| Crystal | Space group | System | Functional | Remark | Result | lab value |
|---|---|---|---|---|---|---|
| Ga3B3N5P | P3m1, trigonal | on the lattice of Al3B3N5P | r2SCAN+rVV10 | - | density of states N(E) averaged over approximately EF ± 0.4 eV 0.119 states/eV per atom | - |
| NiFeP4 | P4/mmm, tetragonal | - | DFT-PBE | - | lattice parameter along the a axis 3.862 Å; lattice constant c 5.410 Å | - |
| alpha-mercuric iodide | - | - | DFT (LDA) | - | volume 37 Å³/atom | volume 39.46 Å³/atom (diffraction) |
| GaInSc2O6 | P-6m2, hexagonal | - | DFT-PBEsol | - | ΔEf -2.6 eV atom⁻¹ | - |
| Al2Fe3Mo3C2 | P-4m2, tetragonal | at 4 GPa | LAK | - | net magnetization 0.8 μ_B/atom | - |
| β-tellurium trioxide | - | -4.5% biaxial strain in the (0001) plane, other dimensions held | SevenNet-0 (machine-learned potential) | - | strain energy per atom 28.25 meV/atom; average in-plane stress (tensile positive) -9.705 GPa | - |
| stannite Cu2CdSiTe4 | I-42m | +2.4% uniaxial strain along [110] | PET-OMAD-S (machine-learned potential) | - | volume 28 Å³/atom | - |
| BiSbSe2Te | R3m | - | r2SCAN+rVV10 | - | calculated min. direct gap 0.449 eV | BiSbSe2Te (tetradymite solid solution, R-3m): band gap 0.3 eV (77 K, scanning tunneling spectroscopy) |
| AlSc2YN4 | Cm, monoclinic | Cm order with 54% unlike pairs | DFT-PBEsol | - | lattice parameter along the a axis 10.44 Å; lattice constant b 3.152 Å; lattice constant c 5.580 Å; volumetric mass density 4.792 g/cc; ⟨dNN⟩ 2.148 Å | - |
| Al3In2P2As3 | R3m, rhombohedral | at 8 GPa | MACE-MPA-0+D3(BJ) (machine-learned potential) | - | volume 22 Å³/atom | - |
| W3MoS7Te | - | sheet, -1.2% biaxial strain in its plane | DFT-PBE | doubtful | conduction-band effective mass 0.54 mₑ | - |
| Ga2NP | P3m1, trigonal | - | DFT-PBE | - | volumetric mass density 4.747 g/cc; ⟨dNN⟩ 2.089 Å; lattice parameter along the a axis 3.553 Å; lattice constant c 5.902 Å; avg. 1NN shell distance (Ga site) 2.088 Å | - |
| PtTaS4 | P2/m, monoclinic | at 3 GPa | PBE+D3(BJ) | - | lattice parameter along the a axis 5.259 Å; lattice constant b 3.464 Å; lattice constant c 5.911 Å; volumetric mass density 7.777 g/cc; ⟨dNN⟩ 2.419 Å; shortest Ta–neighbor distance in the first coordination shell 2.423 Å | - |
| HfCl4 | P2/c | - | optB88-vdW | - | calculated min. direct gap 3.854 eV | - |
| ZnMgO2 | P-4m2, tetragonal | - | PET-OMAD-S (machine-learned potential) | - | volume 12 Å³/atom | - |
| Sr2BaSb2 | Cmc21, orthorhombic | - | PET-OMat-S (machine-learned potential) | - | Voigt–Reuss–Hill shear modulus 11.77 GPa; VRH-averaged elastic modulus E 30.29 GPa | - |
| Al2Mo | Fm-3m, cubic | - | DFT (r2SCAN) | - | density of states N(E) averaged over approximately EF ± 0.2 eV 0.537 states/eV per atom; mean Fermi velocity ⟨vF⟩ 5.685 10⁵ m/s; spin polarization near the Fermi level -23.78 %; largest local magnetic moment (spin contribution) 1.673 μB | - |
| tetragonal Ni2BaAs2 | - | at 16 GPa | MACE-MPA-0 (machine-learned potential) | - | volume 17 Å³/atom | - |
| Al2Ga4P5As | Pmm2, orthorhombic | -0.5% uniaxial strain along [010] | GFN1-xTB (tight binding) | - | strain energy per atom 0.168 meV/atom; uniaxial tensile stress (negative in compression) -0.490 GPa | - |
| pyrochlore AgTaO3 | Fd-3m | +1.2% biaxial strain in the (110) plane | DFT (r2SCAN) | - | strain energy per atom 3.332 meV/atom; average in-plane stress (tensile positive) 3.125 GPa | - |
| FeNi3 | P-6m2, hexagonal | - | DFT-PBEsol | - | density of states N(E) averaged over approximately EF ± 0.2 eV 1.209 states/eV per atom; mean Fermi velocity ⟨vF⟩ 2.484 10⁵ m/s; spin polarization near the Fermi level -70.49 %; largest local magnetic moment (spin contribution) 2.507 μB | FeNi3 (Cu3Au type (L1_2), Pm-3m): ordered moment 2.97 μB (for Fe, 298 K, neutron diffraction and magnetization) |
| Si3As4 | I-43d, cubic | - | DFT (LDA) | without LO-TO splitting | highest optical phonon frequency at Γ 392 1/cm | - |
| delta-Al3Pd2 | P-3m1, trigonal | - | DFT-PBEsol | - | density of states N(E) averaged over approximately EF ± 0.2 eV 0.230 states/eV per atom | - |
| W3MoGe2Si6 | C2/m | - | DFT-PBEsol | doubtful: it includes the strain energy of another functional's geometry | ΔEf -0.4 eV atom⁻¹ | - |
| GaInPAs | P3m1, trigonal | +2.25% uniaxial strain along [0001] | HSE06@PBE | - | calculated min. direct gap 0.877 eV | - |
| Sn7Si9 | R3m | -1.5% biaxial strain in the (0001) plane | DFT (LDA) | - | volume 24 Å³/atom | - |
| GeSiO4 | P21, monoclinic | -1.6% biaxial strain in the (001) plane | DFT-PBEsol | - | volume 14 Å³/atom | - |
| zinc-blende BP | F-43m | - | WC | - | conduction-band effective mass 0.31 mₑ | electron mass 0.67 m_e (zincblende, 300 K) |
| W2MoN3 | Amm2 | +1.5% biaxial strain in the (010) plane | DFT-PBE | - | longest N–neighbour distance in the first coordination sphere 2.276 Å; out-of-plane strain normal to (010) -0.971 % | - |
| MoV2O6 | P21/c, monoclinic | - | DFT (r2SCAN) | - | net magnetization 0.4 μ_B/atom | - |
| MoWSe2Te2 | P-6m2, hexagonal | - | optB88-vdW | doubtful: the gap is so narrow that the bands may be inverted | direction-averaged hole mass mh (harmonic mean) 0.662 mₑ | - |
| theta-Al2O3 | C2/m | +4.5% biaxial strain in the (001) plane, other dimensions held | DFT-PBE | doubtful | strain energy per atom 49.15 meV/atom | - |